| crystal | symmetry | case | functional | remark | result | experimental value |
|---|---|---|---|---|---|---|
| gold germanide (Au5Ge) | R32 | - | GGA-PBEsol | - | energy of formation 0.02 eV/atom | - |
| Pb3Sn2S2Se3 | R3m | - | PET-OMat-S (machine-learned potential) | - | energy of formation -0.51 eV/atom | - |
| B11 AuTi | P4/nmm | uniaxial strain ε = -1.6% along [001] | r²SCAN-L | - | volume 17.0 Å³/atom | unstrained AuTi (Pm-3m): volume = 17.23 Å³/atom (diffraction) |
| CdAg2SiS4 | I-42m | - | r²SCAN | - | elastic Debye temperature 230.1 K | - |
| copper indium bromide (CuInBr4) | C2/m | -2.4% (100) biaxial strain | PET-MAD-S 1.6+D3(BJ) (machine-learned potential) | - | energy relative to the unstrained cell 7.338 meV/atom; mean in-plane stress, positive in tension -1.922 GPa | - |
| cobalt aluminum germanide (CoAl6Ge2) | P-62c | - | MACE-MPA-0 (machine-learned potential) | - | volume 16.1 Å³/atom | - |
| europium palladium boride (EuPd3B) | Pm-3m | - | HISS | - | net moment 1.50 μB/atom | - |
| Sr-Zn-Sn compound SrZnSn2 | Cmcm | - | GGA-PBEsol | - | volume 26.6 Å³/atom | - |
| hafnium(IV) nitride | C2/m | - | SOGGA11 | - | energy of formation -1.71 eV/atom | - |
| LaRhAuGa2 | P4/nmm | - | optPBE-vdW | - | volume 20.6 Å³/atom | - |
| iridium rhodium germanide (IrRhGe4) | P4/mmm | - | SCAN | - | density of states within about 0.2 eV of the Fermi level 0.373 states/eV per atom | - |
| Sc-Pt-Ag compound Sc4PtAg3 | P4/mmm | - | rev-vdW-DF2 | doubtful: it includes the strain energy of another functional's geometry | energy of formation -0.54 eV/atom | - |
| Ba-Ga compound BaGa | P-1 | - | r²SCAN | - | elastic Debye temperature 170.8 K | - |
| Ta2WB6 | R-3m | +2% uniaxial strain along [11-20] | r²SCAN | - | mean transverse strain -0.588 % | - |
| HfTa2SiC4 | P3m1 | - | GGA-PBEsol | - | bulk modulus 193 GPa | - |
| VGeO4 | Pmmm | - | PET-OMat-S (machine-learned potential) | - | energy relative to the I41md order 7.514 meV/atom | - |